Calculated properties

According to r2SCAN, MnCr<sub>2</sub>Se<sub>4</sub> (space group No. 227) (remark: without LO-TO splitting) has a top optical phonon of 288 cm-1.
In experiments on Sr2Nb2O7 (Cmc21), the highest zone-centre phonon is 864.9 cm⁻¹ (300 K, Raman scattering). According to r2SCAN, Sr<sub>2</sub>Nb<sub>2</sub>O<sub>7</sub> (space group No. 12) (remark: without LO-TO splitting) has a top optical phonon of 868 cm-1.
At the r2SCAN level, ZnGeO3 (space group C2/c) (remark: without LO-TO splitting) shows a top optical phonon of 828 cm-1.
According to r2SCAN, YZnPO (space group No. 166) (remark: without LO-TO splitting) has a top optical phonon of 468 cm-1.
According to r2SCAN+U, Sr2Ni(PO4)2 (space group P21/c) (remark: without LO-TO splitting) has a top optical phonon of 1145 cm-1.
At the r2SCAN+rVV10 level, Pr<sub>3</sub>Au<sub>3</sub>Sb<sub>4</sub> (space group No. 220) (remark: without LO-TO splitting) shows a top optical phonon of 159 cm-1.
According to r2SCAN, MgPtSc2O6 (space group R-3) (remark: without LO-TO splitting) has a top optical phonon of 677 cm-1.
As measured, GeSb2Te4 (alloy, R-3m) has a highest zone-centre phonon of 172.5 cm⁻¹ (film, Raman scattering at 633 nm). At the r2SCAN+rVV10 level, GeSb<sub>2</sub>Te<sub>4</sub> (space group No. 160) (remark: without LO-TO splitting) shows a top optical phonon of 187 cm-1.
At the r2SCAN level, Mg<sub>14</sub>CdZnO<sub>16</sub> (space group No. 47) (remark: without LO-TO splitting) shows a top optical phonon of 647 cm-1.
At the r2SCAN level, Fe15Ir (space group Pm-3m) (remark: without LO-TO splitting) shows a top optical phonon of 306 cm-1.
According to r2SCAN, MgZrN<sub>2</sub> (space group No. 62) (remark: without LO-TO splitting) has a top optical phonon of 735 cm-1.
According to r2SCAN+U, beta-RbMnCl<sub>3</sub>·2H<sub>2</sub>O (remark: has imaginary modes; without LO-TO splitting) has a top optical phonon of 3636 cm-1.
At the r2SCAN level, SrGaSbO<sub>5</sub> (space group No. 15) (remark: without LO-TO splitting) shows a top optical phonon of 826 cm-1.
At the r2SCAN+rVV10 level, C5H9DyN2O8 (space group No. 20) (remark: without LO-TO splitting) shows a top optical phonon of 3463 cm-1.
According to r2SCAN, SrCuV<sub>2</sub>O<sub>7</sub> (space group No. 62) (remark: has imaginary modes; without LO-TO splitting) has a top optical phonon of 1053 cm-1.
According to r2SCAN+rVV10, Hg<sub>3</sub>(BO<sub>3</sub>)<sub>2</sub> (space group No. 167) (remark: without LO-TO splitting) has a top optical phonon of 1323 cm-1.